First-principles data

Formula; Space group; Theory; Volume [A^3/atom]; lab value
HfZr2Ti3Sn3; #38; DFT-PBEsol; 20.2; -
Zr2S3; #148; MACE-MPA-0 (machine-learned potential); 21.0; -
Nb2MoSi2; #127; PET-MAD-S 1.6 (machine-learned potential); 15.3; -
V4W3; #12; PET-MAD-S 1.6 (machine-learned potential); 14.5; -
NbVNi6; #187; DFT-PBEsol; 11.4; -
TiWSi; #62; DFT-PBEsol; 14.9; -
SmRh; #221; PET-OMat-S (machine-learned potential); 21.5; volume 20.78 Å³/atom (diffraction)
HfNi2Te3; C2/m; r²SCAN+rVV10; 22.8; -
SnBiAs3S7; #8; PET-MAD-S 1.6 (machine-learned potential); 24.4; -
GeSi2N4; P21/m; MACE-MPA-0 (machine-learned potential); 11.2; -
Ta6MnFeIr8; #71; DFT-r2SCAN; 15.4; -
InBi2Te4; #166; r²SCAN+D4; 33.5; -
W6Mo3Cr3C2N10; #8; DFT-PBEsol; 9.5; -
Fe3Pt2Ni; #123; DFT-PBEsol; 12.6; -
BaIn6AlGa; P4mm; MS-B86bl; 26.4; -
La2RhAs2; #194; DFT-PBEsol; 24.2; -
GaAlSe3; #36; HSE06+D3; 23.1; -
ordered Hg0.4Zn0.5Cd0.1S0.6Te0.4; #8; Stillinger-Weber (force field); 25.5; -
Hf2ZrSe4Te2; #8; rev-vdW-DF2; 26.8; -
Au2CuSn3; #63; DFT-PBEsol; 21.2; -
Fe; Fm-3m; DFT-r2SCAN; 9.9; Fe (Im-3m): volume 11.76 Å³/atom (298 K, diffraction)
In2BiTe; Cmcm; DFT-r2SCAN; 33.2; -
In2AlAsSb2; #1; PET-OMAD-S (machine-learned potential); 30.4; -
ordered Ba0.5Sr0.25Ca0.25Se0.75S0.25; #6; DFT-PBEsol; 30.4; -
arsenic(III) sulfide (As2S3); #12; r²SCAN+D3(BJ); 21.6; As2S3 (P21/c): volume 23.38 Å³/atom (diffraction)
Cu6BiAsS8; F-43m; DFT-r2SCAN; 19.3; -
ordered Hf0.5Ti0.5S0.5Se1.5; #12; r²SCAN+D3(BJ); 22.9; -
Ru4Ir5; #139; PET-OMAD-S (machine-learned potential); 13.7; -
BaSr2Fe2SnO9; #164; DFT-HSE06; 12.3; -
VFe2Pt3; #123; PET-OMat-S (machine-learned potential); 14.1; -
CN; #58; DFT-r2SCAN; 6.1; -
BaSrAg2Sb2Se6; Pm; PET-OMat-S+D3(BJ) (machine-learned potential); 26.3; -